In3Ga2P3As2 (space group Imm2), +1% biaxial strain in the (001) plane
functional: DFT (r2SCAN)
remark: without LO-TO splitting
highest optical phonon frequency at Γ: 339 1/cm

KNbO3 (space group P4mm), -4.5% uniaxial strain along [001]
functional: DFT (r2SCAN)
remark: doubtful: two programs disagree under PBEsol; without LO-TO splitting
highest optical phonon frequency at Γ: 533 1/cm
expt.: unstrained KNbO3 (orthorhombic perovskite, Amm2): highest zone-centre phonon = 600 cm⁻¹ (ceramic, 300 K, Raman)

ZrCdZn2 (space group F-43m)
functional: DFT-PBEsol
remark: without LO-TO splitting
highest optical phonon frequency at Γ: 191 1/cm

ZrMoSe4 (space group P-6m2)
functional: rVV10
remark: without LO-TO splitting
highest optical phonon frequency at Γ: 294 1/cm